Computed values

- intermetallic Y₁₂Ni₆In (Im-3, #204), (1 0 0) surface: r2SCAN work function φ 3.10 eV
- L12 Cu₃Al (Pm-3m, #221), (2 2 1) surface: r2SCAN work function φ 4.64 eV
- Pr₂Er₃Se₆ (praseodymium erbium selenide) (C2/m, #12): linear response in r2SCAN electron-phonon coupling parameter λel-ph 0.41
- rock-salt VC (Fm-3m): linear response in PBEsol electron-phonon coupling parameter λel-ph 0.83
- Bi₄MgO₉ (bismuth magnesium oxide) (P2/c, #13): HSE06 theoretical bandgap 2.38 eV
- NaP (sodium phosphide) (P2₁2₁2₁, #19): r2SCAN lattice contribution to the thermal conductivity at room temperature, maximized over direction (Boltzmann equation, r2SCAN functional) 1.35 W/(m K)
- Fe5Al4Si (C2/m): r2SCAN shear modulus G 82 GPa, modulus of elasticity 193 GPa
- TiWN2 (P4/mmm): r2SCAN, from the optical spectrum free-carrier plasma frequency ωp 8.89 eV
- NaInTe₂ (sodium indium telluride) (I4/mcm, #140): an independent-particle absorption spectrum (r2SCAN+rVV10, shifted to HSE06's gap) (remark: by direct transitions alone, 1.00 eV above the indirect gap) optical absorption edge taken at α = 1 μm⁻¹ 2.35 eV
- SrTb₂Se₄ (strontium terbium selenide) (Pnma, #62), (1 0 0) surface: r2SCAN E_surf 0.51 J m⁻²
- orthorhombic Ru₂Ge₃, temperature: 300: Boltzmann equation in PBEsol average phonon thermal conductivity at room temperature from Boltzmann transport with the PBEsol functional 2.64 W/(m K), lowest directional κL at room temperature from the PBEsol phonon Boltzmann transport equation 2.36 W/(m K), max/min anisotropy ratio of κ_lat at room temperature from Boltzmann transport calculations using the PBEsol functional 1.19, mean relative phonon linewidth at room temperature (BTE, PBEsol) 1.58 %, fraction of lattice thermal conductivity due to wave-like tunneling at room temperature from the Boltzmann transport equation with PBEsol 21.75 %
- KNaMg2Si4O10F2 (C2/m), (001) surface: PBEsol (remark: may be polar) E_surf 0.93 J m⁻²
- TmZrN₂ (thulium zirconium nitride) (R-3m, #166): r2SCAN with the coupling to phonons γ (r2SCAN, with SOC correction if any) 3.35 mJ/(mol K²)
- Mg₂HgS₃ (magnesium mercury sulfide) (Fdd2, #43): r2SCAN r2SCAN electronic dielectric constant 4.86
- V₂O₅ (vanadium oxide) (C2/m, #12): r2SCAN+D4 mean atomic volume 12.5 Å³/atom; vs experiment: volume 12.42 Å³/atom (diffraction)
- CeCoGe₂ (cerium cobalt germanide) (Cmcm, #63): r2SCAN mean atomic volume 18.5 Å³/atom
- TaRu2 (I4/mmm): r2SCAN+rVV10 net magnetic moment μ 0.00 μB per atom
- ZrCuGe₂ (zirconium copper germanide) (P4/nmm, #129): r2SCAN density 7.55 g/cm^3, ΔE vs. competing phases -15 meV atom⁻¹, cohesion energy 4.84 eV/atom, electronic density of states at the Fermi level N(EF) 0.40 per eV per atom
- Li₂ZrN₂ (lithium zirconium nitride) (P-3m1, #164), (0001) surface: r2SCAN ionization potential 2.42 eV
- Na₆WP₄ (sodium tungsten phosphide) (P6₃mc, #186), temperature: 600, bands: hse06, doping: 19: Boltzmann transport with scattering in proportion to the density of states (r2SCAN's bands fitted to HSE06's, with spin-orbit coupling) Seebeck coefficient at 600 K and an electron concentration of 10¹⁹ cm⁻³ (scattering rate proportional to the DOS) -473 μV K⁻¹, thermopower at 600 K for 10¹⁹ cm⁻³ hole doping with a scattering rate proportional to the density of states 551 μV K⁻¹
- stannite Cu₂ZnGeS₄ (I-42m, #121), pair: Cu Zn: a learned potential energy cost of the most favorable two-atom site exchange from a machine learning interatomic potential, in cells relaxed by that potential and not by DFT 0.29 eV, ΔE of the lowest-energy other atomic arrangement vs. the reference crystal by machine-learning force field (minimal cells, or any cell if clearly more stable than the reference, MLFF-relaxed and not DFT-relaxed) -6 meV atom⁻¹
- Ag₂W₂O₇ (silver tungsten oxide) (P-1, #2): HSE06 mean atomic volume 14.9 Å³/atom; vs experiment: volume 13.88 Å³/atom (diffraction)
- SmPtGe (Pnma): r2SCAN mean atomic volume 20.2 Å³/atom
- BaAgSeF (P4/nmm, #129): r2SCAN density 6.33 g/cm^3, ΔE vs. competing phases -55 meV atom⁻¹, cohesion energy 4.36 eV/atom
- intermetallic Hf₂AuAl₃ (R-3m, #166), (10-14) surface: r2SCAN E_surf 1.89 J m⁻²
- rock-salt MgS: r2SCAN+rVV10 lattice thermal conductivity κa at room temperature from r2SCAN BTE calculations 19.13 W/(m K), κL along b at room temperature (r2SCAN, phonon BTE) 19.13 W/(m K), r2SCAN BTE lattice thermal conductivity along c at room temperature 19.13 W/(m K), thermal-conductivity-weighted median phonon mean free path at room temperature from r2SCAN BTE calculations 20.4 nm, average lattice thermal conductivity κL at room temperature without isotope scattering (Boltzmann transport equation, r2SCAN) 20.26 W/(m K), four-phonon contribution to the total scattering rate of heat-carrying phonons at room temperature (BTE, r2SCAN) 20.3 %
- MgMoN2 (P63/mmc): Kwant, on bands from HSE06 with spin-orbit coupling (remark: or more, for an indirect gap, without phonons) zero-bias tunnelling resistance-area product R0A 5 log₁₀ of Ω cm²
- intermetallic MnFe₄Ga (P-1, #2), (1 0 -3) surface: r2SCAN work function φ 4.61 eV
- BaZr(BO₃)₂ (R-3c, #167), temperature: 300, mass of: Zr, mass: 178.5: Boltzmann equation in the hybrid HSE06, with Zr's mass set to 178.5 HSE06 Boltzmann-transport mean phonon thermal conductivity at room temperature with mass substitution on one element 2.20 W/(m K), lattice thermal conductivity along the most conductive direction at room temperature from the Boltzmann transport equation (HSE06, atomic mass of one element changed) 2.37 W/(m K), lattice thermal conductivity along the least conductive direction at room temperature (BTE, HSE06, atomic mass of one element changed) 1.85 W/(m K), phonon thermal conductivity anisotropy (highest/lowest direction) at room temperature from the Boltzmann equation in HSE06, with mass substitution on one element 1.28, average κL without isotope scattering at room temperature (HSE06 BTE, one element's mass modified) 2.23 W/(m K), mean relative phonon linewidth at room temperature (BTE, HSE06, one element's mass changed) 3.51 %
- intermetallic Mg₃TaIr₄ (Im-3m, #229): r2SCAN shear modulus G 106 GPa, modulus of elasticity 271 GPa
- OsPS (P2₁/c, #14), (0 0 1) surface: r2SCAN E_surf 1.49 J m⁻²
- La₂GeCl₂ (P-3m1, #164): r2SCAN+rVV10 net magnetic moment μ 0.00 μB per atom